Simulation summary

When MgCaO2 (space group R-3m) is calculated with DFT (PBE), the computed widest gap near the Fermi level is 4.454 eV and the computed gap between filled and empty levels is 4.454 eV.
When a lithium cuprate(010) slab (space group Immm) (5.6-Å-thick slab) is calculated with DFT (PBE), the work function is 3.45 eV.
We ran r2SCAN meta-GGA on a Ti₂HfCN₂(010) slab (space group Imm2) (4.3-Å-thick slab) and found that its surface energy is 1.73 J/m2.
We ran DFT-LDA on an YScIn₂N₄(112̄0) slab (space group R3̄m) (6.7-Å-thick slab) (remark: doubtful: it includes the strain energy of another functional's geometry) and found that its surface energy is 2.11 J/m2.
We ran DFT (PBEsol) on a PdNiSi₂(010) slab (space group Pmc2₁) (17.5-Å-thick slab) and found that its density of states within about 0.2 eV of the Fermi level is 0.407 states/eV per atom.
When a VNbS₄(010) slab (space group Cmmm) (4.1-Å-thick slab) is calculated with DFT (PBEsol), the density of states within about 0.2 eV of the Fermi level is 1.252 states/eV per atom.
When a neutral vacant nitrogen site (VN) (next to 1 Ge and 3 Zn) in zinc germanium nitride (space group R3m) (pure-element reservoirs, 28-atom supercell) is calculated with SevenNet-0 (machine-learned potential), the defect formation energy is 0.79 eV.
When cubic barium stannate is calculated with MACE-MPA-0 (machine-learned potential), the shear modulus (Hill average) is 82.99 GPa, the Young's modulus (Hill average) is 206.1 GPa, the elastic constant C11 is 246.6 GPa, the elastic constant C12 is 76.02 GPa, the elastic constant C44 is 81.50 GPa and the Poisson's ratio (Hill average) is 0.241. Experiment gives it a shear modulus of 99.9 GPa (polycrystal, 95% dense, ultrasonic pulse-echo), a Young's modulus of 244 GPa (powder, ultrasonic pulse-echo) and a Poisson's ratio of 0.221 (polycrystal, 95% dense, ultrasonic pulse-echo).
We ran r2SCAN meta-GGA on a neutral Ge vacancy (site 1 of 7) in SnGe7 (space group R3m) (32-atom cell) and found that its density of states within about 0.4 eV of the Fermi level is 0.162 states/eV per atom.
We ran PET-OMAD-S (machine-learned potential) on Ta₅NbC₆ (space group C2/m) and found that its shear modulus (Hill average) is 153.5 GPa, its Young's modulus (Hill average) is 393.8 GPa, its Poisson's ratio (Hill average) is 0.282, its longitudinal speed of sound in a polycrystal is 6.123 km/s, its transverse speed of sound in a polycrystal is 3.371 km/s and its elastic Debye temperature is 503.6 K.
When MgZn2HgSe4 (space group Pmm2) is calculated with DFT (PBE), the computed band gap is 0.64 eV.
We ran DFT (PBEsol) on the (100) surface of GeSiO4 (space group Pmn21) (8.4 Å film) and found that its computed band gap is 1.16 eV.